crystal, symmetry, case, functional, remark, maximum zone-center phonon frequency (no LO-TO splitting) [1/cm], expt.
NaAgMgSnS4, I-4, -, DFT (PBEsol), without LO-TO splitting, 343, -
BiGaSO6, "P312, No. 149", -, r2SCAN meta-GGA, without LO-TO splitting, 755, -
LaNiBi, "F-43m, No. 216", +2.4% shear strain between [001] and [110], HISS+SOC, without LO-TO splitting, 141, -
L12 Ni3Ge, -, -3% biaxial strain in the (111) plane, DFT-LDA, without LO-TO splitting, 363, -
TaAuCo, "P63/mmc, No. 194", -, MACE-MPA-0 (machine-learned potential), without LO-TO splitting, 196, -
CaVO3, Cmcm, -, r2SCAN meta-GGA, without LO-TO splitting, 942, -
In3GaTe2Se2, R3m, -, rVV10, without LO-TO splitting, 223, -
Rb2LiBi, "Cmcm, No. 63", -2% biaxial strain in the (001) plane, r2SCAN meta-GGA, without LO-TO splitting, 421, -
SnPbCd2SeTe3, Pm, -, DFT (PBEsol), without LO-TO splitting, 166, -
Ge3Si5, "R3m, No. 160", on the lattice of Sn3Si5, DFT (PBEsol), without LO-TO splitting, 396, -
BaBiO2I, "I4mm, No. 107", -, HSE06 hybrid DFT, without LO-TO splitting, 408, -
alpha-copper(I) gallium oxide, -, -, DFT (PBEsol), without LO-TO splitting, 705, "highest zone-centre phonon 729 cm⁻¹ (rhombohedral delafossite, Raman spectroscopy)"
Rh4AgLi, "Pmmm, No. 47", -, MACE-MPA-0 (machine-learned potential), without LO-TO splitting, 436, -
GaSc4N5, "I4/m, No. 87", -, DFT (PBEsol), without LO-TO splitting, 570, -
SbNS2Cl6, Immm, at 1 GPa, rVV10, without LO-TO splitting, 1468, -
TiW3B4, "Pmm2, No. 25", -, PET-OMAD-S (machine-learned potential), without LO-TO splitting, 669, -
ZrHfGeS6, "P3m1, No. 156", on the lattice of ZrTiGeS6, r2SCAN+rVV10, without LO-TO splitting, 393, -
Rb2LiInF6, "Fm-3m, No. 225", -, N12, without LO-TO splitting, 488, -
GaSbTeO6, P312, -, MACE-MPA-0 (machine-learned potential), without LO-TO splitting, 596, -
Fr2CuAgTiS4, "C222, No. 21", -, r2SCAN+D3(BJ)-ATM, without LO-TO splitting, 422, -
tungstenite (tungsten disulphide), "P63/mmc, No. 194", +2.25% shear strain between [11-20] and [0001], HSE06+D3, without LO-TO splitting, 460, "unstrained WS2 (P63/mmc): highest zone-centre phonon 438.3 cm⁻¹ (powder, 300 K, infrared reflectance)"
RhPt2Zn, "Cmmm, No. 65", "-4.5% biaxial strain in the (001) plane, other dimensions held", HSE06 hybrid DFT, without LO-TO splitting, 291, -
Ti3N, "Cmmm, No. 65", -, HSE06 hybrid DFT, without LO-TO splitting, 708, -
SrZnSi, P63/mmc, -, r2SCAN meta-GGA, without LO-TO splitting, 293, -
RuMoSi4C6, "P3m1, No. 156", -, HSE06 hybrid DFT, without LO-TO splitting, 835, -
GaPOTeSe2, P1, -, HSE06 hybrid DFT, without LO-TO splitting, 979, -
tetragonal diplatinum silicide, -, -, HSE06 hybrid DFT, without LO-TO splitting, 333, -
W2RhC, "P63/mmc, No. 194", -, MACE-MPA-0 (machine-learned potential), without LO-TO splitting, 444, -
α-RuP4, P21/c, -, DFT-LDA, without LO-TO splitting, 518, -
CuGaCl4, "I-4, No. 82", +2% biaxial strain in the (001) plane, r2SCAN meta-GGA, without LO-TO splitting, 359, -
MgCdCu, "P4/nmm, No. 129", -, DFT (PBEsol), without LO-TO splitting, 257, -
Al4NAs3, Amm2, +3% biaxial strain in the (010) plane, HSE06 hybrid DFT, without LO-TO splitting, 562, -